Compound  Symmetry  Method  Cell volume per atom [Å3/atom]  measured
NaYTe4O10  P42/nbc  r²SCAN  17  volume = 16.82 Å³/atom (298 K, diffraction)
Hf5PdSn3  P63/mcm  r²SCAN  21  -
tetragonal CaZrCo4P4  P4/mmm, tetragonal  r²SCAN  13  -
Ba2HfO2S2  I4/mmm  r²SCAN  21  -